tetragonal AlVSi2S2 [P4mm] by PBEsol (remark: doubtful: it includes the strain energy of another functional's geometry) => formation energy per atom -0.45 eV atom⁻¹
TaWC2 [R-3m], +1.6% uniaxial strain along [1-100] by LDA => electronic DOS in a window of about ±0.2 eV centered on the Fermi energy 0.380 states/eV per atom, Fermi-surface average of v<sub>F</sub> 7.198 10⁵ m/s
CuIn<sub>2</sub>SnO<sub>6</sub> [#187] by MACE-MPA-0 (machine-learned potential) => volume 12.9 A^3/atom
TiGeSi<sub>2</sub>O<sub>8</sub> [#156] by MACE-MPA-0 (machine-learned potential) => lowest ω<sub>opt</sub>(Γ) (< 0 if imaginary) -178.8 1/cm
cooperite (PtS), under biaxial strain of -0.75% in the (001) plane by PBE => lowest ω<sub>opt</sub>(Γ) (< 0 if imaginary) 104.5 1/cm
Ta3Ge2Si4 [Fmm2], on the lattice of W3Ge2Si4 by r2SCAN => calculated band-gap energy 0.00 eV
TaWCrN<sub>3</sub> [#174] by r2SCAN => electronic DOS in a window of about ±0.2 eV centered on the Fermi energy 0.344 states/eV per atom, spin polarization near the Fermi level 71.76 %, largest local spin magnetic moment μ<sub>spin</sub> 2.460 Bohr magnetons
In<sub>3</sub>Al<sub>2</sub>Sb<sub>5</sub> [#160], at p = 1.5 GPa by PBE => volume 32.7 A^3/atom
Sn<sub>3</sub>GeO<sub>8</sub> [#65] by GW (G0W0 from PBE) => calculated band-gap energy 1.75 eV
RuNi<sub>2</sub>Cu<sub>2</sub> [#139] by PET-OMat-S (machine-learned potential) => volume 11.9 A^3/atom
Li2SbNbO6 [R-3], -2% uniaxial strain along [11-20] by PBE (remark: doubtful: it includes the strain energy of another functional's geometry) => energy relative to the unstrained structure 7.497 meV atom⁻¹
B2 VFe, (001) in-plane biaxial strain of -1.5%, no out-of-plane cell relaxation by PBEsol => net magnetization 0.37 μ_B/atom [measured: unstrained VFe (Pm-3m): net moment 0.41 μB/atom (roughly)]
LaLuV<sub>2</sub>O<sub>8</sub> [#119] by PBEsol => CBM effective mass 1.17 m₀
PbZn<sub>3</sub>S<sub>4</sub> [#160] by MACE-MPA-0 (machine-learned potential) (remark: without LO-TO splitting) => ω<sub>max</sub>(Γ) 316 1/cm
GaSBr, sheet by vdW-DF-cx => CBM effective mass 0.63 m₀
LuScFe<sub>4</sub>O<sub>8</sub> [#12] by HSEsol (remark: not the ground state) => largest local spin magnetic moment μ<sub>spin</sub> 3.729 Bohr magnetons
GaAlAsSb [#160] by LDA => formation energy per atom -0.24 eV atom⁻¹
TiGe<sub>2</sub>TaO<sub>6</sub> [#225], at p = 8 GPa by SevenNet-l3i5 (machine-learned potential) => volume 11.9 A^3/atom
W<sub>3</sub>Mn<sub>2</sub>C [#155] by PBE => net magnetization 0.17 μ_B/atom
Si<sub>2</sub>GeSn [#187], under biaxial strain of -1.2% in the (0001) plane by GFN1-xTB (tight binding) => energy relative to the unstrained structure 2.769 meV atom⁻¹, mean in-plane stress σ<sub>∥</sub> (positive = tensile) -1.573 GPa
delafossite CuInO<sub>2</sub>, under biaxial strain of +2.25% in the (0001) plane by PET-OMAD-S (machine-learned potential) => volume 14.1 A^3/atom [measured: unstrained CuInO2 (R-3m): volume 13.60 Å³/atom (diffraction)]
In<sub>3</sub>GaP<sub>4</sub> [#115], under biaxial strain of -0.8% in the (001) plane by PBE => volume 24.8 A^3/atom
Ba<sub>2</sub>ScTaO<sub>6</sub> [#123], +1.5% axial strain in the [100] direction by rSCAN => energy relative to the unstrained structure 2.526 meV atom⁻¹, tension-positive uniaxial stress 4.045 GPa
In<sub>2</sub>Ga<sub>2</sub>SeTe<sub>3</sub> [#42], at p = 4.5 GPa by PBE => length of lattice vector a 6.531 angstrom, b-axis length 11.25 angstrom, length of lattice vector c 11.36 angstrom, mass density 6.616 g/cm³, ⟨d<sub>NN</sub>⟩ 2.734 angstrom